Simulation summary

Compound & Space group & System & Theory & Remark & Result & expt. \\
\hline
WH & P63/mmc & -4.5% biaxial strain in the (0001) plane, other dimensions held & PBEsol & without LO-TO splitting & top optical phonon 1222 cm⁻¹ & - \\
RbBeCl$_3$ & Cmc2$_1$ & - & GW (G0W0 from HSE06) & - & calculated band gap 8.37 eV & - \\
NaZrAsO5 & C2/c & - & HSE06 & - & elastic Debye temperature 420.1 K & - \\
Mg$_3$Ru$_2$Ag & P4/mmm & - & HSE06 & - & volume 16.4 Å³ per atom & - \\
ScCo2In & Fm-3m & - & HSE06 & - & bulk modulus 149 GPa & - \\
RbTlGeCl$_5$Br & Imm2 & - & rev-vdW-DF2 & - & volume 27.5 Å³ per atom & - \\
MnCr$_2$Te$_4$ & P$\bar{1}$ & - & r²SCAN & - & transverse speed of sound in a polycrystal 2.067 km/s; elastic Debye temperature 232.2 K & - \\
MnGaGe & P4/nmm & -3.6% biaxial strain in the (100) plane & HISS & doubtful & volume 16.6 Å³ per atom & - \\
RbBiSe$_2$ & R$\bar{3}$m & constrained to the RbBiS$_2$ lattice & B3LYP & - & calculated smallest direct gap 2.547 eV & - \\
cubic perovskite strontium metasilicate & - & - & LDA & - & lowest optical phonon at the zone centre (negative if imaginary) 253.5 cm⁻¹ & - \\
BSi$_2$P & I$\bar{4}$2d & pressurized to 4 GPa & PBEsol & - & lowest optical phonon at the zone centre (negative if imaginary) 189.6 cm⁻¹; mean lattice thermal conductivity at 300 K 150.6 W/(m K); lattice thermal conductivity across the c axis at 300 K 151.1 W/(m K); lattice thermal conductivity along the c axis at 300 K 149.6 W/(m K); mean lattice thermal conductivity at 300 K with a single isotope of each element 162.3 W/(m K) & - \\
indium monotelluride (InTe) & C2/m & - & HSE06+D3(BJ) & - & volume 33.0 Å³ per atom & InTe (Fm-3m): volume = 29.22 Å³/atom (diffraction) \\